Calculated properties

GGA-PBEsol run on monoclinic Sr2Ag3In [Cm] finished: density = 6.66 g/cm³, energy above competing phases = 23 meV/atom, states at Fermi level = 0.63 per eV per atom
r²SCAN run on monoclinic BaRh2Si2 [P2_1/c] finished: volume = 20 Å³ per atom
HSE run on Na3Sr3GaSb4 [P63mc] finished: computed least direct gap = 0.83 eV, computed band gap with spin-orbit coupling = 0.69 eV, density = 4.10 g/cm³, energy above competing phases = -18 meV/atom
r²SCAN run on tetragonal SrAg2Au [I4/mmm], (1 0 3) facet (remark: perhaps lowered by a distortion) finished: surface energy = 0.3 J/m²
a learned potential (on structures that it relaxed and DFT didn't) run on tetragonal MgGa2GeN4 [I-42m], ion: Cu, by: interstitial, directions: 1 finished: migration barrier for interstitial Cu along the easiest path, by a learned potential = 1.19 eV
r²SCAN+rVV10 run on orthorhombic Ca3As4 [Fdd2], (0 1 0) facet finished: surface energy = 0.7 J/m²
r²SCAN run on hexagonal InMo3Se3 [P6_3/m], (11-20) facet finished: surface energy = 0.1 J/m²
GGA-PBEsol run on rhombohedral Zr5CN4 [R-3m], Fe_i defect finished: binding energy of one added Fe atom = -5.03 eV, volume that one added Fe atom takes up = 14.8 Å³, change of the cell's net moment with one Fe atom added = 0.00 μB
the study of adsorption in HSE06+D4 (starting from r²SCAN's structures) run on triclinic La2W2O9, (1 0 0) facet finished: adsorption energy of OH by HSE06+D4 = 2.35 eV
r²SCAN run on Ca5Si3 [I4/mcm], (112) surface finished: surface energy = 0.8 J/m²
the study of a defect in DD-RSH-CAM (with r²SCAN's lattice and size correction) run on CdGa4As4Se [R3m], interstitial As finished: defect's donor level by DD-RSH-CAM, below the conduction-band bottom = 0.35 eV, defect's acceptor level by DD-RSH-CAM, above the valence-band top = 1.25 eV, defect's deepest level by DD-RSH-CAM, from the nearer band edge = 0.35 eV
r²SCAN run on tetragonal ordered Sr2YTa0.875Nb0.125O6 [I4/m] finished: volume = 14 Å³ per atom
r²SCAN+rVV10 run on cubic Hf4Cd2N [Fd-3m] finished: bulk modulus = 146 GPa
r²SCAN run on hexagonal ZnHf3N2 [P6_3/mmc] finished: density = 12.29 g/cm³, energy above competing phases = 104 meV/atom, cohesive energy = 6.31 eV/atom, states at Fermi level = 0.53 per eV per atom
r²SCAN run on MnCo2Al4 [R-3m] finished: shear modulus = 92 GPa, Young's modulus = 227 GPa
r²SCAN+rVV10 run on tetragonal Zr2Nb2Pt [I4/mmm], (1 0 5) facet finished: work function = 4.3 eV
HSE run on hexagonal perovskite Ba3MgSb2O9 finished: volume = 14 Å³ per atom [lab value: volume 14.21 Å³/atom (diffraction)]
r²SCAN+rVV10 run on tetragonal BaAc5Te8 [I-4] (remark: 66% if the elements aren't told apart) finished: share of the equilibrium shape on its main form of face = 30 %
r²SCAN run on orthorhombic YPd4Si2 [Pnma] finished: energy of formation = -0.8 eV per atom
r²SCAN run on triclinic Mn2Al13 [P-1] finished: energy of formation = -0.1 eV per atom
r²SCAN run on cubic ordered Hf0.25Zr0.75N [Pm-3m] finished: volume = 12 Å³ per atom
r²SCAN run on monoclinic HfTa3C4 [P2/c], Va_C^0 defect finished: change of the net moment by a vacancy = 0.00 μB
r²SCAN run on Ru63Sb [Fmm2] finished: bulk modulus = 333 GPa
r²SCAN run on orthorhombic CuAsTe [Pnma] finished: density = 5.96 g/cm³, energy above competing phases = -5 meV/atom, cohesive energy = 3.08 eV/atom, states at Fermi level = 0.18 per eV per atom